DFT results

Crystal & Symmetry & measured & Functional & Result \\
\hline
HfPt$_{2}$Cu & I4/mmm, No. 139 & - & AM05 & density of states within about 0.2 eV of the Fermi level 0.360 states/eV per atom; mean Fermi velocity 5.861 10⁵ m/s \\
ScInGaN$_{3}$ & P3m1, No. 156 & - & TM & mean electron effective mass 0.18 electron masses \\
OsB & P$\bar{6}$m2, No. 187 & - & SG4 & calculated band gap 0.00 eV \\
cubic spinel ZnGa$_{2}$O$_{4}$ & - & electronic permittivity 3.78 (single crystal, infrared ellipsometry), refractive index 1.936 (spinel, single crystal, at 800 nm, ellipsometry) & DFT (PBEsol) & lowest optical phonon at the zone centre (negative if imaginary) 127.4 cm⁻¹; mean electronic relative permittivity 4.249; long-wavelength refractive index (mean over directions) 2.061; birefringence (extraordinary less ordinary index) 0.000 \\